{"compound": "Ca3SnF4", "space_group": "P4/mmm", "method": "r2SCAN+rVV10", "volume [Å^3/atom]": 17.4}
{"compound": "ZrIn3", "space_group": "Pm-3m", "method": "r2SCAN meta-GGA", "volume [Å^3/atom]": 22.4}
{"compound": "AcTaO4", "space_group": "I41/a", "method": "r2SCAN+rVV10", "volume [Å^3/atom]": 15.1}
{"compound": "Cs2Zn2Te5", "space_group": "C2/m", "method": "r2SCAN+rVV10", "volume [Å^3/atom]": 35.8}
{"compound": "anatase-type SnO2", "space_group": "I41/amd", "method": "r2SCAN+rVV10", "volume [Å^3/atom]": 13.5, "experiment": "SnO2 (P42/mnm): volume 11.91 Å³/atom (diffraction)"}
{"compound": "Cs2LiSbS4", "space_group": "C2", "method": "r2SCAN meta-GGA", "volume [Å^3/atom]": 33.2}
{"compound": "LuCu2Ge2", "space_group": "I4/mmm", "method": "r2SCAN meta-GGA", "volume [Å^3/atom]": 16.2}
{"compound": "CuReN2", "space_group": "P63/mmc", "method": "r2SCAN meta-GGA", "volume [Å^3/atom]": 10.7}